Computed values

Calculations on orthorhombic Hf3OSi (space group Cmcm, no. 63) with SevenNet-0 (machine-learned potential) (remark: without LO-TO splitting) yield a highest phonon wavenumber at q = 0 (without LO–TO splitting) of 406 cm^-1. With PET-OMat-S (machine-learned potential), we obtain for Li2GaAlO4 (space group Pmn21) (remark: without LO-TO splitting) a highest phonon wavenumber at q = 0 (without LO–TO splitting) of 740 cm^-1. With GGA-PBEsol, we obtain for tetragonal aluminum monoxide (AlO) (space group P4_12_12, no. 92) (on the lattice of GaO) a calculated smallest direct gap of 3.092 eV. Calculations on tetragonal Al2N4ScY (space group I-4m2, no. 119) with GGA-PBEsol yield an onset energy of strong light absorption (abs. coeff. 10/μm) of 2.608 eV, an optical reflectance for 589 nm light of 27.68 %, a refractive index at 589 nm of 3.194, a k (589 nm) of 0.278, a refractive index at 193 nm of 2.840 and a k (193 nm) of 1.909. With HISS, we obtain for Ru2Rh4Ni5 (space group P-1) a calculated energy band gap of 0.0 eV. Calculations on dolomite C2CaMgO6 (space group R-3, no. 148) (+1.6% uniaxial strain along [11-20]) with r²SCAN (remark: doubtful: two programs disagree under PBEsol) yield a hole effective mass mh* harmonically averaged over directions of 4.349 m_e. With PET-OMat-S (machine-learned potential), we obtain for tetragonal AlFe2Ge (space group I4/mmm, no. 139) an aggregate shear-wave velocity VS of 3.531 km/s and a Debye temperature derived from elastic moduli of 514.7 K. Calculations on stannite Cu2CdSnS4 (space group I-42m) (+1% uniaxial strain along [100], other dimensions held) with r2SCANh yield a calculated energy band gap of 1.0 eV. When unstrained Cu2CdSnS4 (I-42m) is measured, the band gap is 1.38 eV. With GGA-PBEsol, we obtain for monoclinic Ba2O9SrTi3 (space group Cm, no. 8) (+3% shear strain between [001] and [100]) (remark: doubtful) a hole effective mass mh* harmonically averaged over directions of 1.333 m_e. With r²SCAN, we obtain for monoclinic CaRhS6Sr2 (space group P2_1/c, no. 14) a Debye temperature derived from elastic moduli of 291.5 K. Calculations on Sc2SbS (space group R-3m) (on the lattice of Sc2BiS) with r²SCAN yield a B0 of 73 GPa. With r²SCAN, we obtain for Gd2AgZn (space group P4/mmm) (-1% biaxial strain in the (001) plane) an average volume per atom of 23 Å3/atom. With PET-OMAD-S (machine-learned potential), we obtain for Al3Mo2Cu (space group P4/mmm) (+1% biaxial strain in the (001) plane) an E(ε) − E(0) of 2.183 meV per atom and an average in-plane stress (tensile positive) of 2.400 GPa. Calculations on Sr2CaHf3O9 (space group Pm) with GGA-PBEsol yield a formation enthalpy of -3.4 eV per atom. With PET-OMat-S (machine-learned potential), we obtain for orthorhombic Fe3GeN (space group Cmcm, no. 63) a B0 of 132 GPa. With PET-OMat-S (machine-learned potential), we obtain for tetragonal Na2O6RuSc (space group P4/mmm, no. 123) (P4/mmm order with 33% unlike pairs) a total energy with respect to the Fm-3m-ordered phase of 147.7 meV per atom. With r²SCAN, we obtain for tetragonal CuIn5 (space group P4/mmm, no. 123) (-1.5% biaxial strain in the (100) plane) a c-axis length of 13.38 angstrom, a crystallographic density Dx of 7.694 g/cc, a mean nearest-neighbour distance of 2.988 angstrom, a shortest center-to-vertex distance in the In coordination polyhedron of 2.822 angstrom, a longest In–neighbour distance in the first coordination sphere of 3.389 angstrom and a strain component in the direction normal to (100) of 1.934 %. Calculations on Ti4RhCu (space group Cmmm) with PET-MAD-S 1.6 (machine-learned potential) yield a frequency of the lowest Γ-point optical mode (negative values denote imaginary frequencies) of 85.11 cm^-1. With MACE-MPA-0 (machine-learned potential), we obtain for tetragonal Ga3Ni12Ru (space group P4/mmm, no. 123) a frequency of the lowest Γ-point optical mode (negative values denote imaginary frequencies) of 73.39 cm^-1. Calculations on Cd5Mg2Te7 (space group R3m) (-2.4% uniaxial strain along [0001]) with GGA-PBEsol yield an effective mass of electrons of 0.08 m_e. With PET-OMat-S (machine-learned potential), we obtain for cubic MnOSr3 (space group Pm-3m, no. 221) a VRH shear modulus G of 17.07 GPa, a modulus of elasticity (Hill average) of 43.19 GPa, an elastic stiffness coefficient c11 of 41.52 GPa, an elastic stiffness coefficient c12 of 25.30 GPa, an elastic stiffness coefficient c44 of 27.94 GPa and a VRH Poisson's ratio of 0.266. Calculations on cadmium tin phosphide chalcopyrite (-2% biaxial strain in the (100) plane) with HSE yield an average volume per atom of 25 Å3/atom. With GGA-PBEsol, we obtain for hexagonal vanadium monoselenide (VSe) (space group P6_3/mmc, no. 194) (-1% biaxial strain in the (0001) plane) (remark: not the ground state) a magnetic moment per atom of 1.0 μB/atom. Calculations on rhombohedral I2Sr2Te (space group R-3m, no. 166) with LDA yield an average volume per atom of 39 Å3/atom.